When Ba3Mn4Si16 in I4/mmm, no. 139 is calculated with DFT-PBE, the maximum local spin moment is 1.650 μB.
We ran GFN1-xTB (tight binding) on WTi2V2C5 in R3m, no. 160 (+1.6% biaxial strain in the (0001) plane) and found that its E_strain is 7.437 meV per atom and its ⟨σ∥⟩ (tension positive) is 7.599 GPa.
We ran DFT-PBEsol on HfPt3Se8 in C2/m, no. 12 and found that its computed bandgap is 0.00 eV.
We ran DFT-PBE on a sheet of Nb3S5Se (remark: doubtful: it includes the strain energy of another functional's geometry) and found that its E_form is -1.09 eV atom⁻¹.
We ran DFT-PBEsol on VW3 in Cmmm, no. 65 (remark: without LO-TO splitting) and found that its maximum zone-center phonon frequency (no LO-TO splitting) is 276 cm-1.
We ran HSE06@PBE on Cs2Al2SO3 in R-3m (+1.5% biaxial strain in the (0001) plane, other dimensions held) and found that its computed bandgap is 4.43 eV.
When Sr3Co2O5Br2 in I4/mmm, no. 139 is calculated with DFT (LDA) (remark: doubtful: it includes the strain energy of another functional's geometry), the E_form is -2.26 eV atom⁻¹.
We ran PBE+D3(BJ) on AgInSSe in P3m1, no. 156 and found that its average Fermi velocity is 2.280 10⁵ m/s.
When hexagonal graphite (C) (-1% biaxial strain in the (0001) plane) is calculated with r²SCAN+rVV10, the a is 2.433 angstrom, the c-axis lattice parameter is 6.656 angstrom, the calculated density is 2.339 g/cm3, the avg. NN distance rNN is 1.405 angstrom, the shortest C nearest-neighbour distance is 1.405 angstrom and the largest C–ligand distance in the first coordination shell is 1.405 angstrom. Experiment gives unstrained C (hex, P63/mmc) a density of 2.26 g/cm³. Experiment gives unstrained C (hexagonal graphite, P63/mmc) a = 2.461, c = 6.709 Å (293 K, average of several determinations, X-ray diffraction).
We ran DFT-PBEsol on HfWTi3C5 in R3m, no. 160 (-1% biaxial strain in the (0001) plane) and found that its average volume per atom is 10.3 A^3/atom.
We ran DFT-PBEsol on YAlO3 in R32, no. 155 and found that its average volume per atom is 11.3 A^3/atom. As measured, YAlO3 (P63/mmc) has a volume of 12.34 Å³/atom (diffraction).
We ran DFT-PBE on cubic SrSi2 and found that its E_form is -0.37 eV atom⁻¹. In experiments on SrSi2 (I41/amd), the formation enthalpy is -120.9 kJ/mol (298 K, Knudsen effusion mass spectrometry and weight loss).
When CuPt-ordered GaAlAs2 is calculated with DFT-PBEsol, the CBM effective mass is 0.06 mₑ.
We ran DFT-r2SCAN on α-quartz SiO2 (at 3 GPa) and found that its static dielectric constant ε0 is 4.6. Experiment gives SiO2 (α-quartz, P3121) at ambient pressure a static permittivity of 4.6 (single crystal).
When Zr9Mn4P in Cmcm, no. 63 is calculated with DFT-PBE, the average volume per atom is 18.7 A^3/atom.
When Sc2ZrHfO7 in Cmc21, no. 36 is calculated with TPSS (remark: doubtful: it includes the strain energy of another functional's geometry), the E_form is -3.33 eV atom⁻¹.
We ran revTPSS on Nb2AsP in Imm2, no. 44 (-2.25% biaxial strain in the (001) plane, other dimensions held) and found that its density of states within about 0.2 eV of the Fermi energy is 0.167 states/eV per atom.
When LaGaAl2Sb4 in Cm, no. 8 is calculated with DFT-r2SCAN, the density of states within about 0.2 eV of the Fermi energy is 0.060 states/eV per atom.
When tetragonal PbTiO3 in P4mm, no. 99 (+1.6% biaxial strain in the (001) plane) is calculated with DFT-PBEsol (remark: without LO-TO splitting), the maximum zone-center phonon frequency (no LO-TO splitting) is 615 cm-1. In experiments on unstrained PbTiO3 (tetragonal, P4mm), the highest zone-centre phonon is 794 cm⁻¹ (single crystal, A1(LO3) mode, Raman).
When LiBiF6 in R-3 is calculated with optB88-vdW, the computed bandgap is 2.01 eV.
We ran PET-OMAD-S (machine-learned potential) on KCuH3 in I4/mcm, no. 140 (+3% biaxial strain in the (001) plane) and found that its min. optical phonon freq. at Γ (imag. as negative) is 92.54 cm-1.
When CdHgZn3Te5 in Cm, no. 8 (Cm order with 67% unlike pairs) is calculated with DFT-PBEsol, the calculated density is 6.316 g/cm3, the avg. NN distance rNN is 2.660 angstrom, the a is 7.637 angstrom, the b is 21.98 angstrom, the c-axis lattice parameter is 7.637 angstrom and the β (conventional cell) is 109.8 deg.
We ran vdW-DF-C09 on orthorhombic NiGe (+2% biaxial strain in the (001) plane) and found that its density of states within about 0.2 eV of the Fermi energy is 0.297 states/eV per atom, its E_strain is 7.534 meV per atom and its ⟨σ∥⟩ (tension positive) is 4.534 GPa.
When MgLa2Ge2 in P4/mbm, no. 127 is calculated with BLYP, the density of states within about 0.2 eV of the Fermi energy is 0.363 states/eV per atom.
When HgS in Cmcm, no. 63 is calculated with vdW-DF2, the average volume per atom is 26.5 A^3/atom. When HgS (F-43m) is measured, the volume is 25.05 Å³/atom (diffraction).
When cubic Sr2Si is calculated with DFT-r2SCAN, the computed bandgap is 0.54 eV.
We ran PET-OMat-S (machine-learned potential) on FeCoNiPb in F-43m and found that its average volume per atom is 14.3 A^3/atom.
When Sn4S5Se3 in P3m1, no. 156 (-1.5% biaxial strain in the (0001) plane, other dimensions held) is calculated with PBE+D3(BJ), the E_strain is 5.236 meV per atom and the ⟨σ∥⟩ (tension positive) is -2.372 GPa.
We ran DFT-PBEsol on CrN in I4/mmm, no. 139 (-2.4% biaxial strain in the (100) plane) and found that its computed bandgap is 0.00 eV.
We ran HSE06@PBE on In2GaP3 in P3m1, no. 156 and found that its computed bandgap is 1.07 eV.
We ran DFT-PBEsol on VW2CN2 in Cm, no. 8 (-1.5% biaxial strain in the (010) plane) and found that its largest C–ligand distance in the first coordination shell is 2.153 angstrom and its ε⊥ (normal to the (010) plane) is 0.852 %.
We ran HSE06@PBE on an atomically thin sheet of WSeTe (+1.2% biaxial strain in its plane) (remark: doubtful) and found that its IP is 5.44 eV.